{"formula": "trigonal BeCd3S2Se2", "sg": "P3m1", "case": "(11-20) biaxial strain, ε = +1%", "xc": "DFT (PBEsol)", "average volume per atom [A^3/atom]": 23.8}
{"formula": "tetragonal CdCo2O3", "sg": "I-4m2", "xc": "DFT (PBE)", "remark": "not the ground state", "formation enthalpy [eV per atom]": -0.75}
{"formula": "trigonal Zn2SSe", "sg": "P3m1", "case": "-4.5% biaxial strain in (0001), no Poisson relaxation", "xc": "Stillinger-Weber (force field)", "energy difference ΔE with respect to the unstrained lattice [meV atom⁻¹]": 67.26, "average in-plane stress (tensile positive) [GPa]": -14.31}
{"formula": "rhombohedral Ge2S3Te", "sg": "R-3m", "xc": "SevenNet-l3i5 (machine-learned potential)", "remark": "without LO-TO splitting", "highest phonon wavenumber at q = 0 (without LO–TO splitting) [cm^-1]": 306}
{"formula": "monoclinic CsSrCl3", "sg": "Cm", "case": "under uniaxial strain of +1.5% in the [100] direction, other dimensions fixed", "xc": "optB88-vdW", "remark": "doubtful", "orientationally averaged effective hole mass (harmonic average) [m_e]": 2.170, "energy difference ΔE with respect to the unstrained lattice [meV atom⁻¹]": 1.005, "stress along the uniaxial loading direction (positive for tension) [GPa]": 0.580}
{"formula": "trigonal InAlSb2", "sg": "P3m1", "case": "uniaxial strain ε = -0.75% along [11-20]", "xc": "GLLB-SC", "calculated bandgap energy [eV]": 0.87}
{"formula": "monoclinic SrZnMnF7", "sg": "C2", "xc": "PBE+U", "average volume per atom [A^3/atom]": 13.3}
{"formula": "rock-salt ScN", "experiment": "volume = 10.94 Å³/atom (diffraction)", "xc": "DFT (PBE)", "average volume per atom [A^3/atom]": 11.5}